First-principles data

NaAu4Bi2 (space group R-3m) was studied in DFT-PBE, where its formation energy equals -0.01 eV/atom.
Within rev-vdW-DF2, HfZn₂SiO₆ (space group R3) (at 4 GPa) is found to have an electron effective mass of 0.37 m_e.
Within DFT-PBE, Cd₂SeTe (space group Pmc2₁) is found to have a formation energy of -0.50 eV/atom.
Within DFT-PBEsol, CdHg₄SeTe₄ (space group I4̄) (remark: without LO-TO splitting) is found to have a highest zone-center phonon of 181 cm-1.
Within DFT-PBE, Pb3ZrTi2O9 (space group Pmm2) is found to have a lattice constant a of 3.954 Å, a lattice constant b of 11.77 Å, a lattice constant c of 4.627 Å, a density of 7.345 g/cm³ and a mean distance to the nearest neighbour of 2.024 Å.
BiRuO3 (space group P4mm) was studied in DFT-PBE, where its density of states within about 0.4 eV of the Fermi level equals 0.542 states/eV per atom.
Within LDA (VWN), InS (space group Fm3̄m) is found to have a density of states within about 0.2 eV of the Fermi level of 0.494 states/eV per atom and a mean Fermi velocity of 7.819 10⁵ m/s.
Y6TaNbO14 (space group C2/m) (+0.75% biaxial strain in the (010) plane) was studied in SevenNet-l3i5+D3(BJ) (machine-learned potential), where its energy relative to the unstrained cell equals 1.484 meV/atom and its mean in-plane stress, positive in tension equals 2.355 GPa.
Within DFT-PBEsol, MgTe (space group P63mc) (+3% uniaxial strain along [11-20]) is found to have an energy relative to the unstrained cell of 2.868 meV/atom and a uniaxial stress, positive in tension of 0.912 GPa.
Within PET-OMat-S (machine-learned potential), ScInN2 (space group R-3m) is found to have a formation energy of -0.82 eV/atom.
In₂CuAgPt₄ (space group P4/mmm) (-4.5% uniaxial strain along [110]) was studied in DFT-PBEsol, where its density of states within about 0.2 eV of the Fermi level equals 0.253 states/eV per atom.
In₅YN₆ (space group C2/m) (on the lattice of YSc5N6) was studied in DFT-PBE (remark: doubtful), where its hole mass (harmonic mean over directions) equals 0.524 m_e.
Cs₂SBrF₆ (space group Fm3̄m) was studied in DFT-PBEsol, where its volume equals 21.2 Å³/atom.
Cs₃HBr₂ (space group P6̄m2) was studied in PET-MAD-S 1.6 (machine-learned potential), where its bulk modulus equals 11 GPa.
MoW₃S₄Se₄ (space group Cm) (+1.5% shear strain between [001] and [010]) was studied in PBE+D3(BJ), where its calculated band gap equals 0.77 eV.
MoWO₆ (space group P2₁) (-2% biaxial strain in the (001) plane) was studied in DFT-PBE, where its volume equals 14.2 Å³/atom.
LaYH6O6 (space group P-6) (+1.2% biaxial strain in the (0001) plane) was studied in DFT (r2SCAN), where its strain normal to the (0001) plane equals -0.807 %.
MnFeNi2 (space group Pmmm) was studied in DFT-PBE, where its lattice constant a equals 2.626 Å, its lattice constant b equals 3.431 Å, its lattice constant c equals 5.256 Å, its density equals 8.001 g/cm³, its mean distance to the nearest neighbour equals 2.522 Å and its shortest distance from Mn to its first shell of neighbours equals 2.542 Å.
AuCu3-type YIn3 (space group Pm-3m) was studied in DFT-PBEsol, where its shear modulus (Hill average) equals 31.14 GPa, its Young's modulus (Hill average) equals 80.44 GPa, its elastic constant C11 equals 102.7 GPa, its elastic constant C12 equals 45.08 GPa, its elastic constant C44 equals 32.81 GPa and its Poisson's ratio (Hill average) equals 0.291.
Within PET-OMat-S+D3(BJ) (machine-learned potential), AlScIn₂O₆ (space group Cm) (-3% uniaxial strain along [100]) is found to have a volume of 11.9 Å³/atom.
Within DFT-PBEsol, GaIn₂Sc₅N₈ (space group Cm) (-0.75% uniaxial strain along [100]) is found to have a longest distance from N to its first shell of neighbours of 2.335 Å and a mean transverse strain of 0.157 %.
CsCl-type LiPd was studied in DFT (r2SCAN), where its volume equals 13.1 Å³/atom. Measurements on LiPd (Pm-3m) find a volume of 13.31 Å³/atom (diffraction).
Within HSE06@PBE, a freestanding sheet of BiLiCl₄ (+0.75% biaxial strain in its plane) is found to have an ionization potential of 8.22 eV.
V₄CN₃ (space group Cmmm) was studied in MACE-MPA-0 (machine-learned potential), where its shear modulus (Hill average) equals 103.1 GPa, its Young's modulus (Hill average) equals 277.0 GPa, its Poisson's ratio (Hill average) equals 0.343, its longitudinal speed of sound in a polycrystal equals 8.373 km/s, its transverse speed of sound in a polycrystal equals 4.094 km/s and its elastic Debye temperature equals 665.7 K.
Within DFT (LDA), TiSnPb₂O₆ (space group P4mm) is found to have a formation energy of -2.22 eV/atom.
Ta₄CBr (space group P4mm) was studied in DFT (LDA), where its density of states within about 0.2 eV of the Fermi level equals 0.771 states/eV per atom.
Tl₃ClBr₂ (space group P6̄m2) (+3.38% shear strain between [0001] and [1-100]) was studied in DFT-PBEsol, where its mean distance to the nearest neighbour equals 3.172 Å, its shortest distance from Cl to its first shell of neighbours equals 3.117 Å and its longest distance from Cl to its first shell of neighbours equals 3.228 Å.
Within WC, LiBSe2 (space group P3m1) (remark: doubtful: the gap is so narrow that the bands may be crossed or inverted) is found to have a calculated band gap of 0.07 eV.
AlGaP₂ (space group R3m) (-3.6% biaxial strain in the (0001) plane) was studied in CHGNet 0.3.0 (machine-learned potential), where its volume equals 20.3 Å³/atom.
Pb2GaVO6 (space group Pmm2) was studied in DFT-PBEsol, where its density equals 7.986 g/cm³, its mean distance to the nearest neighbour equals 1.921 Å, its lattice constant a equals 3.654 Å, its lattice constant b equals 7.475 Å, its lattice constant c equals 4.803 Å and its mean distance from the Ga site to its 5 nearest neighbours equals 1.963 Å.
1T-PtS2 (space group P-3m1) was studied in hybrid DFT (HSE06), where its calculated band gap equals 1.17 eV. When PtS2 (P-3m1) is measured, the band gap is 0.95 eV (layer-type structure).
BiFe₂KAs (space group I4mm) (+1.5% biaxial strain in the (100) plane) was studied in DFT-PBEsol, where its lattice constant c equals 17.01 Å, its density equals 6.788 g/cm³, its mean distance to the nearest neighbour equals 2.609 Å, its shortest distance from Fe to its first shell of neighbours equals 2.365 Å, its longest distance from Fe to its first shell of neighbours equals 2.689 Å and its strain normal to the (100) plane equals -3.203 %.